According to GGA-PBE, ordered Hf0.5Zr0.5Ge0.5Si1.5N4 (space group Pm) (remark: doubtful: it includes the strain energy of another functional's geometry) has a formation enthalpy of -0.84 eV/atom.
According to GGA-PBE, K4Sb3 (space group Cmcm) has a formation enthalpy of -0.43 eV/atom.
At the r²SCAN+rVV10 level, YScGaAl3N6 (space group C2) shows a formation enthalpy of -1.37 eV/atom.
According to GGA-PBE, Ti4CoIrNi2Si4 (space group Pm) has a formation enthalpy of -0.86 eV/atom.
At the GGA-PBE level, Ti4AlSi4Ge3 (space group C2) shows a formation enthalpy of -0.44 eV/atom.
At the r²SCAN level, InS (space group P6_3/mmc) (remark: doubtful: it includes the strain energy of another functional's geometry) shows a formation enthalpy of -0.70 eV/atom. Experimentally, InS (Pnnm) has a formation enthalpy of -133.9 kJ/mol (298 K).
According to r²SCAN, ordered InP0.5As0.5 (space group R3m) (remark: doubtful: it includes the strain energy of another functional's geometry) has a formation enthalpy of -0.38 eV/atom.
At the MACE-MPA-0 (machine-learned potential) level, Sn2PbGeSi8 (space group Cm) shows a formation enthalpy of 0.17 eV/atom.
According to PET-OMat-S (machine-learned potential), Cd6S3TeSe2 (space group P31m) has a formation enthalpy of -0.59 eV/atom.
According to GGA-PBE, YScIn2Al8N12 (space group Cm) has a formation enthalpy of -1.17 eV/atom.
According to PBEsol+SOC, In2Te5 (space group I4/m) (remark: doubtful: it includes the strain energy of another functional's geometry) has a formation enthalpy of -0.19 eV/atom. When In2Te5 (phase not stated) is measured, the formation enthalpy is -175.3 kJ/mol (298.15 K).
According to r²SCAN, ordered Hf0.5Ti0.5SnO4 (space group P3m1) (remark: doubtful: it includes the strain energy of another functional's geometry) has a formation enthalpy of -2.39 eV/atom.
According to GGA-PBEsol, ScNbSi2 (space group Pmn2_1) has a formation enthalpy of -0.81 eV/atom.
At the GGA-PBEsol level, Pb3C2Ge (space group P3m1) shows a formation enthalpy of 1.17 eV/atom.
According to GGA-PBEsol, quartz-type GeO2 has a formation enthalpy of -1.68 eV/atom. Measurements on GeO2 (P3221) find a formation enthalpy of -550 kJ/mol, or -1.9 eV/atom (298 K, thermochemical tables).
According to PW91, V3Ga (space group Cmmm) has a formation enthalpy of -0.08 eV/atom.
According to GGA-PBE, PtCuAl3 (space group P3m1) has a formation enthalpy of -0.60 eV/atom.
At the GGA-PBE level, Li8SbAsV2O12 (space group C2) (remark: not the ground state) shows a formation enthalpy of -1.94 eV/atom.
According to r²SCAN+D3(BJ), YTaS6 (space group Pm) has a formation enthalpy of -1.24 eV/atom.
According to GGA-PBEsol, AlBNSb (space group P3m1) has a formation enthalpy of -0.22 eV/atom.
At the MACE-MPA-0 (machine-learned potential) level, Ba2SrHfTi2O9 (space group Cmmm) shows a formation enthalpy of -3.33 eV/atom.
At the r²SCAN+D3(BJ) level, a 2D form of Hf3S5Se (space group R3) (layer count 1) shows a formation enthalpy of -1.76 eV/atom.
At the PBEsol+D3 level, InAlPAs (space group R3m) (remark: doubtful: it includes the strain energy of another functional's geometry) shows a formation enthalpy of -0.31 eV/atom.
According to GGA-PBEsol, CaAgP (space group P-62m) has a formation enthalpy of -0.82 eV/atom.